MgMo$_2$O$_4$ [Fd$\bar{3}$m] by r2SCAN+U, with HSE06's ε∞ => ε(0) 9.3
Ti$_2$Ni$_3$Cu$_3$ [Pmm2], spin-orbit: if heavy by r2SCAN => 300 K resistivity of 8-nm-wide square nanowires from r2SCAN, corrected for spin-orbit interaction where applicable 29.9 micro-ohm cm
CrP$_2$O$_7$ [P2$_1$] by r2SCAN+U, with HSE06's ε∞ => highest zone-centre phonon wavenumber with the longitudinal-optical (LO) correction 1267 cm⁻¹
In$_2$SnO$_5$ [I4$_1$/amd] by r2SCAN => volume per atom 15.3 Å³ per atom
Ba$_5$In$_4$Te$_4$S$_7$ [Imm2] by HSE06 => net magnetization 0.00 Bohr magnetons per atom
Mg2HgZn2Se5 [I-4m2] by AMSET without the carriers' screening of phonons (r2SCAN's bands fitted to HSE06's, with spin-orbit coupling) => μ$_p$ at 600 K from AMSET 4 cm² V⁻¹ s⁻¹, maximum p-type power factor at 600 K from AMSET 5.3 μW/(cm K²), AMSET-predicted Seebeck coefficient α at n$_h$ = 10¹⁹ cm⁻³ and T = 600 K 449 uV/K, peak p-type ZT at 600 K with an assumed lattice thermal conductivity 0.26, second-best-axis μ$_p$ at 600 K computed with AMSET 6 cm² V⁻¹ s⁻¹, intrinsic hole–polar-phonon scattering rate at 600 K 379.7 per ps
BaPdSi [P213] by PBEsol => formation energy -0.78 eV/atom
Zn$_2$OSe [I$\bar{4}$2d] by r2SCAN => phonon thermal conductivity κ$_{ph}$ in the direction where it is highest, from the Boltzmann equation with r2SCAN at 300 K 12.28 W m-1 K-1
Sr$_3$Ga$_2$As$_4$ [C2/c] by r2SCAN+rVV10 => ρ 4.86 g cm⁻³, ΔE vs. competing phases -7 meV per atom, atomization energy per atom 3.74 eV/atom [measured: density 4.847 g/cm³ (single crystal, 200 K, calculated from X-ray cell)]
Cu$_2$GaAlTe$_4$ [I$\bar{4}$] by a fit to the RPA's screening (on r2SCAN's bands) => inverse screening length 1.18 Å⁻¹
Cs$_2$P$_2$S$_6$ [Immm] by an independent-particle absorption spectrum (r2SCAN, shifted to HSE06's gap) => theoretical optical absorption edge minus bandgap 0.23 eV, birefringence at a wavelength of 589 nm 0.230, 589 nm refractive index 2.12
YCuTe$_2$(01$\bar{1}$3) surface [P3m1] by r2SCAN+rVV10 => γ$_{surf}$ 0.48 J/m2
AgCdGaTe$_3$ [C222$_1$] by HSE06 => theoretical minimum direct band gap 1.22 eV, ρ 5.76 g cm⁻³, ΔE vs. competing phases 8 meV per atom
Ti2BN [Cmcm] by r2SCAN+rVV10 => maximum zone-center phonon frequency without the nonanalytic correction 804 cm⁻¹, position of the strongest Raman peak between 700 and 1400 cm⁻¹ 804 cm⁻¹
Zr$_3$TiGe$_4$O$_{12}$ [Pm] by HSE06 => net magnetization 0.00 Bohr magnetons per atom
SrHgSn [P63/mmc] by r2SCAN+rVV10 => compression modulus 41 GPa
Cd2ZnTe2Se [Cmc21] by r2SCAN => r2SCAN electron-phonon coupling constant λ at a doping of 0.05 holes per atom 0.196, ω$_{log}$ (r2SCAN, 0.05 holes/atom) 7.3 meV, r2SCAN superconducting transition temperature from anisotropic theory with 0.05 holes per atom 0.0 K, r2SCAN superconducting transition temperature at a doping of 0.05 holes per atom 0.0 K
Li5NCl2 [R-3m] by optB86b-vdW => volume per atom 13.5 Å³ per atom
Pr4Bi3 [I-43d] by r2SCAN+rVV10 => ρ 8.60 g cm⁻³, ΔE vs. competing phases 22 meV per atom, Fermi-level density of states 0.82 per eV per atom
Gd$_2$ZrO$_5$ [Cmcm] by HSE06 with independent particles => HSE06 Abbe number 44.4, ε$_∞$ (HSE06-IPA) 3.48
PbCu2O2 [C2/c] by r2SCAN+U+rVV10 => formation energy -0.86 eV/atom
Ti$_3$Sn$_2$O$_{10}$ [Cmm2] by evGW0 => theoretical VBM–CBM gap 3.97 eV
Na2Ni7O14 [P-1] by r2SCANh => theoretical minimum direct band gap 1.53 eV, ρ 4.28 g cm⁻³, ΔE vs. competing phases 50 meV per atom
Ba3Sn2O7 [I4/mmm] by r2SCANh => theoretical VBM–CBM gap 3.55 eV
ScTe$_5$ [P$\bar{1}$] by r2SCAN => ρ 5.63 g cm⁻³, ΔE vs. competing phases 72 meV per atom, atomization energy per atom 3.09 eV/atom
Ca2MnSnO6 [P21/c], temperature: 300, mass of: Sn, mass: 47.9 by Boltzmann equation in the hybrid HSE06, with Sn's mass set to 47.9 (remark: without scattering by spins) => HSE06 phonon thermal conductivity in the b direction at 300 K from Boltzmann transport theory with one element's mass artificially altered 6.83 W m-1 K-1, lattice thermal conductivity along the c axis at 300 K (BTE, HSE06) with the atomic mass of one element altered 7.39 W m-1 K-1
Cs$_2$OsO$_5$ [Fmm2] by r2SCAN with the gap of HSE06, with independent particles => film k at 193 nm 0.42, n$_{film}$(193 nm) 1.70, absorber thickness for OD = 3 at λ = 193 nm 254 nm
NbPd$_6$Tl [P4/mmm] by r2SCAN => formation energy -0.38 eV/atom
SnP2S6 [R3] by PBEsol, with HSE06's band energies => magnitude of the Seebeck coefficient at a hole concentration of 10¹⁸ cm⁻³ in that model 610 uV/K, hole density-of-states effective mass (HSE06 bands) 4.38 m_0
infinite-layer NdNiO$_2$ by r2SCAN+DMFT at 600 K, paramagnetic, with an assumed rate for phonons (remark: with mostly assumed scattering) => electrical resistivity at 600 K from dynamical mean-field theory 311 micro-ohm cm
CaAg$_2$Si$_2$ [I4/mmm] by r2SCAN => product λ⟨ω²⟩ of EPC constant and mean square phonon frequency 165.8 meV², logarithmic average phonon frequency ω$_{log}$ in r2SCAN, including any spin-orbit correction 19.8 meV
chalcopyrite CuGaTe2 [I-42d], temperature: 300 by HSE06 => phonon thermal conductivity in the direction of highest conductivity at 300 K from HSE06 Boltzmann transport calculations 10.28 W m-1 K-1, κ$_L$,avg (300 K, isotopically pure, BTE, HSE06) 10.11 W m-1 K-1, relative contribution of four-phonon processes to the scattering of heat-carrying modes at 300 K, from the Boltzmann transport equation with HSE06 15.1 %, Λ at κ$_{cum}$/κ$_L$ = 0.5 (HSE06 phonon BTE, 300 K) 159.4 nm, a-axis lattice thermal conductivity at 300 K (BTE, HSE06) 9.76 W m-1 K-1, phononic thermal conductivity κ$_{ph}$ parallel to the crystallographic b axis at 300 K from the BTE at the HSE06 level 9.76 W m-1 K-1 [measured: thermal conductivity 8 W/(m K) (polycrystal, 295 K, laser flash with Dulong-Petit heat capacity)]